First-principles data

ordered Sr0.5Ca0.5Cl2 (P4/nmm) (2/2 superlattice) was studied in DFT (PBEsol), where its theoretical band gap equals 4.94 eV.

CsGeO6I (P312) was studied in SevenNet-0 (machine-learned potential), where its shear modulus (Hill average) equals 20.16 GPa, its Young's modulus (Hill average) equals 51.95 GPa, its elastic constant C11 equals 129.4 GPa, its elastic constant C12 equals 57.62 GPa, its elastic constant C13 equals 12.77 GPa and its elastic constant C33 equals 35.66 GPa.

Lu1 Na1 S2 (R-3m) was studied in vdW-DF-C09, where its theoretical band gap equals 2.02 eV.

Within DFT (r2SCAN), Al4NAs2Sb (I-4) (on the lattice of Ga4NAs2Sb) (remark: without LO-TO splitting) is found to have a highest zone-center phonon frequency of 543 cm-1.

Ga1 La2 Si2 (P4/mbm) (in the Y2GaSi2 lattice) was studied in hybrid DFT (HSE06), where its theoretical band gap equals 0.00 eV.

Ag3 Cu1 Ti2 (P-6m2) was studied in DFT (PBEsol), where its lowest optical phonon at the zone centre (negative if imaginary) equals 33.76 cm⁻¹.

Within DFT (r2SCAN), Ba1 Ge1 Ir1 O6 (P312) (remark: not the ground state; without LO-TO splitting) is found to have a highest zone-center phonon frequency of 727 cm-1.

Within N12, N1 Ta1 Ti3 (Pm-3m) is found to have a Poisson's ratio (Hill average) of 0.300, a longitudinal speed of sound in a polycrystal of 6.150 km/s, a transverse speed of sound in a polycrystal of 3.286 km/s and an elastic Debye temperature of 453.3 K.

Within hybrid DFT (HSE06), RhAl (P2/m) is found to have a volume of 13.7 Å³/atom.

TiNb2Al9 (Fmmm) was studied in hybrid DFT (HSE06), where its density of states within about 0.4 eV of the Fermi level equals 0.226 states/eV per atom.

Within PBE0, AgTlTe (Pnma) (-0.8% biaxial strain in the (001) plane) is found to have a theoretical smallest direct gap of 1.746 eV.

CdHg2MgS4 (Cm) was studied in hybrid DFT (HSE06), where its mean distance from the Mg site to its 4 nearest neighbours equals 2.464 Å.

Mg1 S2 (Pnnm) was studied in DFT (PBEsol), where its bulk modulus equals 64 GPa.

Within rVV10, monoclinic NO2 (P2_1/c) (4 GPa) (remark: without LO-TO splitting) is found to have a highest zone-center phonon frequency of 1697 cm-1. In the lab, NO2 (Im-3) at ambient pressure shows a highest zone-centre phonon of 1724 cm⁻¹ (Raman).

Within PET-OMAD-S (machine-learned potential), N3 Nb1 Ta1 V1 (Amm2) is found to have a volume of 9.9 Å³/atom.

ordered PbS0.4Se0.6 (R-3m) was studied in TM, where its theoretical band gap equals 0.43 eV.

As4 Ga7 Sb3 (R3m) (4 GPa) was studied in DFT (r2SCAN), where its change in volume equals -5.564 %.

Within DFT (r2SCAN), Ge1 Hf2 (I4/mcm) (+4.5% strain along [100], no Poisson relaxation) is found to have a Drude plasma energy (mean over directions) of 3.587 eV, a resistivity times mean free path, ρλ (mean over directions) of 20.74 10⁻¹⁶ Ω m², an energy relative to the unstrained cell of 29.75 meV/atom and a uniaxial stress, positive in tension of 10.56 GPa.

As2 Be2 Ge1 P2 Sn1 (C2) was studied in SG4, where its theoretical smallest direct gap equals 0.746 eV.

Cd2 Pb4 S3 Se3 (C2) was studied in SevenNet-0 (machine-learned potential), where its formation energy equals -0.53 eV/atom.

Within DFT (PBEsol), In1 Ti1 Zr1 (I4mm) is found to have a volume of 20.1 Å³/atom.

Within hybrid DFT (HSE06), CdHg3Zn4Se8 (P3m1) is found to have a theoretical smallest direct gap of 0.691 eV.

hexagonal BN ([11-20], [1-100] shear strain component = +3%) was studied in rVV10, where its lowest optical phonon at the zone centre (negative if imaginary) equals 48.01 cm⁻¹.

Al3 N2 P1 (P3m1) was studied in hybrid DFT (HSE06) (remark: without LO-TO splitting), where its highest zone-center phonon frequency equals 799 cm-1.

Within MS1, Al1 B2 In1 N4 (Pm) ([001] axis strained uniaxially by -1.5%) is found to have a volume of 9.0 Å³/atom.

N3 Y2 Zr1 (I4/mmm) was studied in BEEF-vdW, where its volume equals 13.8 Å³/atom.

Within DFT (r2SCAN), zinc-blende CdS (F-43m) (+2% uniaxial strain along [001]) is found to have a density of 4.713 g/cm³, a mean distance to the nearest neighbour of 2.548 Å, a shortest distance from Cd to its first shell of neighbours of 2.548 Å, a longest distance from Cd to its first shell of neighbours of 2.548 Å and a mean transverse strain of -0.851 %. Experiment gives unstrained CdS (cubic, F-43m) a density of 4.83 g/cm³ (298 K).

LaO2 (Immm) was studied in hybrid DFT (HSE06), where its theoretical band gap equals 4.58 eV.

Cl1 Lu1 Se1 (F-43m) was studied in DFT (r2SCAN), where its onset of strong absorption (10 per μm) equals 3.650 eV, its reflectance at 589 nm equals 18.76 %, its refractive index at 589 nm equals 2.528, its extinction coefficient at 589 nm equals 0.000, its refractive index at 193 nm equals 2.192 and its extinction coefficient at 193 nm equals 1.457.

Within DFT (LDA), As1 Cd1 Ga1 S1 (R3m) is found to have a formation energy of -0.50 eV/atom.

Within DFT (PBEsol), double perovskite MgLa2GeO6 (remark: without LO-TO splitting) is found to have a highest zone-center phonon frequency of 706 cm-1.

Within HISS, Br6 Hf1 Mn1 (R-3) (in the MnPtBr6 lattice) is found to have a theoretical band gap of 4.14 eV.